First-principles data

We ran WC on K3AgCl4 (Cmmm) (remark: doubtful) and found that its hole conductivity effective mass (directional harmonic mean) is 4.225 m0.

In experiments on HfO3Sr (Pnma), the band gap is 6.1 eV (film, spectroscopic ellipsometry). When HfO3Sr (R-3c) is calculated with LDA, the theoretical min. direct gap is 4.259 eV.